Q: What does r2SCAN meta-GGA give for Heusler GaNi2Ti (space group Fm-3m, cubic)?
A: The crystallographic density Dx is 7.850 g/cc, the average nearest-neighbor distance ⟨dNN⟩ is 2.527 Å, the cell parameter a is 5.837 Å and the average distance from the Ni site to its 8 nearest neighbors is 2.527 Å.
Measurements on it find a = 5.88 Å (diffraction).

Task: estimate the r2SCAN meta-GGA result for MnNb5 (space group Cmmm, orthorhombic).
Answer: crystallographic density Dx 8.594 g/cc, average nearest-neighbor distance ⟨dNN⟩ 2.693 Å, cell parameter a 4.651 Å, lattice parameter b 13.44 Å, c lattice constant 3.210 Å and average distance from the Mn site to its 8 nearest neighbors 2.733 Å

Q: What does DFT (PBEsol) give for Au4CdAs2 (space group R-3m, rhombohedral)?
A: The crystallographic density Dx is 13.58 g/cc, the average nearest-neighbor distance ⟨dNN⟩ is 2.674 Å, the cell parameter a is 4.639 Å, the c lattice constant is 20.67 Å and the average distance from the Au site to its 14 nearest neighbors is 3.087 Å.

Task: estimate the r2SCAN meta-GGA result for AlZrGe (space group Cmcm, orthorhombic).
Answer: crystallographic density Dx 5.790 g/cc, average nearest-neighbor distance ⟨dNN⟩ 2.748 Å, cell parameter a 3.881 Å, lattice parameter b 14.62 Å, c lattice constant 3.857 Å and average distance from the Zr site to its 12 nearest neighbors 2.990 Å